Crystal; Symmetry; System; observed; Method; Result
HfN; P63/mmc; -; HfN (Fm-3m): plasma energy = 8.09 eV (film, 295 K, Drude-Lorentz fit to published optical spectra); r2SCAN, from the optical spectrum; plasma energy of the free electrons 5.21 eV
Bi8Te; Pnma; wavelength: 633, thickness: 10; -; r2SCAN+rVV10; "least plasma energy over polarisations 0.43 eV; ratio of the second-greatest to the greatest of the three principal plasma energies 0.88; reflectance at 633 nm 80 %; plasmonic quality −ε1/ε2 at 633 nm 0.77; lightness L* 92; redness a* 0.00"
S5V2; Fdd2; -; -; DFT-r2SCAN; "reflectance at 58.4 nm by TDDFT 6.9 %; reflectance at 30.4 nm by TDDFT 0.05 %; depth of absorption at 58.4 nm by TDDFT 17.3 nm; depth of absorption at 30.4 nm by TDDFT 184.1 nm"
Mg2ZnS3; Imm2; -; -; G0W0 with spin-orbit coupling; computed band gap 4.80 eV
AlGa3P4; Pmn21; -; -; HSEsol; formation energy -0.55 eV per atom
La2TiNbO3N3; Pm; -; -; DFT-r2SCAN; "density 6.54 g/cm³; energy above competing phases 8 meV/atom; cohesive energy 6.74 eV/atom"
GeLu3Se2; Immm; -; -; phonons alone in r2SCAN, at 300 K; mean free path of electrons at 300 K in r2SCAN 11.8 nm
P2S7Tb8; P-31m; -; -; DFT-r2SCAN; "least plasma energy over polarisations 2.77 eV; ratio of the second-greatest to the greatest of the three principal plasma energies 1; share of sunlight that a flat surface absorbs 50 %; transmittance of daylight through a film 200 nm thick 22 %; plasmonic quality −ε1/ε2 at 555 nm 0.00; reflectance at 555 nm 5 %"
Ga2Sc; Imma; -; volume = 18.06 Å³/atom (diffraction); DFT-r2SCAN; volume 17.7 Å³ per atom
C4Hf3Ta; Pm-3m; -; -; DFT-r2SCAN; "spin polarisation of the current, negative for the minority spin 0.00 %; lowest plasma frequency of any direction 5.33 eV; highest plasma frequency of any direction 5.33 eV; resistivity times mean free path 15.0 10⁻¹⁶ Ω m²; resistivity times mean free path, along the best axis 15.0 10⁻¹⁶ Ω m²; resistivity times mean free path, along the worst axis 15.0 10⁻¹⁶ Ω m²"
TiMoRe2; Fm-3m; -; -; DFT-PBEsol; bulk modulus 296 GPa
Ag2GeMgSe4; I-42m; temperature: 900, bands: hse06, carriers: holes, doping: 19; -; AMSET without the carriers' screening of phonons (r2SCAN's bands fitted to HSE06's, with spin-orbit coupling); "Seebeck coefficient with 10¹⁹ holes per cm³ at 900 K by AMSET 516 μV/K; peak power factor with holes at 900 K by AMSET 12.1 μW/(cm K²); peak power factor with holes at 900 K by AMSET along the best axis 15.3 μW/(cm K²); ratio of the best axis's peak power factor with holes at 900 K by AMSET to the worst axis's at that doping 2.5; peak figure of merit with holes at 900 K for an assumed lattice 0.72"
AuCsSiTe3; P213; -; -; r2SCAN+rVV10; "shear modulus 8 GPa; Young's modulus 20 GPa"
P3STh2; Pmma; wavelength: 633, thickness: 10; -; DFT-r2SCAN; "yellowness b* -9; chroma C* 9; share of sunlight that a flat surface absorbs 56 %; transmittance of daylight through a film 10 nm thick 43 %; width of the hyperbolic range of photon energy 1.10 eV; contrast of the reflectance between polarisations at 633 nm 11 points"
Al2GeSb4Zn; I-42m; temperature: 300; -; Boltzmann equation in r2SCAN; "mean lattice thermal conductivity at 300 K by the Boltzmann equation in r2SCAN 27.08 W/(m K); lattice thermal conductivity in its worst direction at 300 K by the Boltzmann equation in r2SCAN 26.69 W/(m K); ratio of the best direction's lattice thermal conductivity to the worst's at 300 K by the Boltzmann equation in r2SCAN 1.02; mean width of the phonons, as a share of their frequency, at 300 K by the Boltzmann equation in r2SCAN 0.51 %; share of the lattice thermal conductivity that is tunnelling between modes at 300 K by the Boltzmann equation in r2SCAN 0.26 %"
MgO4Sc2; Fd-3m; -; -; r2SCAN, Reuss's bound at 300 K; Reuss bulk modulus at 300 K by r2SCAN 150.6 GPa
BrClGe; R3m; (11-20) face; -; DFT-r2SCAN; surface energy 0.02 J/m²
CaO5Sn2; Cmcm; (100) face; -; DFT-r2SCAN; surface energy 0.82 J/m²
BeAl2SiN4; I-42m; -; -; DFT-r2SCAN; electronic permittivity by r2SCAN 4.26
AcLa2Po3; Immm; -; -; DFT-r2SCAN; net magnetic moment 0.00 μB per atom
Ag4BaSr; P6/mmm; spin-orbit: if heavy; -; DFT-r2SCAN; resistivity at 300 K of a square wire 8 nm wide in r2SCAN, with any correction for spin-orbit coupling 27.2 μΩ cm
wurtzite HgS; P63mc; -; HgS (cinnabar, P3121): bulk modulus = 19.4 GPa (diamond-anvil powder XRD); r2SCAN+rVV10; bulk modulus 62 GPa
BaBiInO6Sr; P21; -; -; DFT-r2SCAN; bulk modulus 131 GPa
Al2MnO4; Pnma; -; Al2MnO4 (Fd-3m): bulk modulus = 200 GPa (single crystal, Brillouin scattering); r2SCAN+U; bulk modulus 155 GPa